Calculated properties

Compound	Space group	Case	Functional	Remark	Result	measured
triclinic GaVO4	P1, triclinic	-	DFT (PBEsol)	-	hole effective mass (harmonic mean over directions) 4.075 m_0	-
NaPb4Ta3O12	Im-3m	-	MACE-MPA-0 (machine-learned potential)	-	enthalpy of formation -2.18 eV/atom	-
cubic Sn2MnReO6	Fm-3m, cubic	in the Pb2MnReO6 lattice	DFT (PBEsol)	doubtful	net spin moment 0.21 μ_B/atom	-
hexagonal Y3CoGaS7	P6_3, hexagonal	spins antiparallel between neighbouring (0001) planes	SOGGA	doubtful: it includes the strain energy of another functional's geometry	energy relative to the ferromagnetically initialized state -325.2 meV per Co atom	-
beta-cristobalite SiO2	I-42d, tetragonal	-1.2% isotropic strain within the (100) plane	PET-MAD-S 1.6 (machine-learned potential)	-	average volume per atom 14.5 Å³/atom	unstrained SiO2 (P3221): volume 12.56 Å³/atom (diffraction)
trigonal Pd3WSSe4	P3m1, trigonal	-	rev-vdW-DF2	-	enthalpy of formation 0.00 eV/atom	-
orthorhombic Ba2SnSb2	Immm, orthorhombic	-	hybrid DFT (HSE06)	-	computed E_gap 0.00 eV	-
monoclinic BaLaNiSbO6	Cm, monoclinic	pressure: 8 GPa	mBJ	-	net spin moment 0.20 μ_B/atom	-
monoclinic C10H8N6	P2_1, monoclinic	pressure: 1 GPa	DFT-LDA	-	hole effective mass (harmonic mean over directions) 5.588 m_0	-
monoclinic C5H8Te3	C2/c, monoclinic	-	r2SCAN+D3(BJ)	-	CBM effective mass 0.93 m_0	-
orthorhombic V2FeC2	Cmc2_1, orthorhombic	-	DFT (PBEsol)	-	density of electronic states g(E) within roughly 0.2 eV on either side of the Fermi level 0.783 states/eV per atom; spin polarisation near the Fermi level -5.76 %; largest atomic spin magnetic moment 1.001 μB	-
triclinic MgY2Zn2Cd2	P-1, triclinic	ordered P-1 structure with 29% unlike-atom pairs	hybrid DFT (HSE06)	-	density of electronic states g(E) within roughly 0.4 eV on either side of the Fermi level 0.482 states/eV per atom	-
cubic Cr2Ru	Fd-3m, cubic	pressure: 4.5 GPa	DFT-LDA	-	computed E_gap 0.00 eV	-
Au5Zn	P-62m	-1.5% uniaxial strain along [0001], other dimensions held	DFT (PBEsol)	-	computed E_gap 0.00 eV	-
orthorhombic PtSn4	Ccce, orthorhombic	-0.5% strain applied along the [100] axis	DFT (PBEsol)	-	average volume per atom 23.4 Å³/atom	unstrained PtSn4 (Ccce): volume 23.39 Å³/atom (diffraction)
cubic Mn3Si	Pm-3m, cubic	-	r2SCAN+rVV10	-	average volume per atom 11.9 Å³/atom	Mn3Si (Fm-3m): volume 11.71 Å³/atom (diffraction)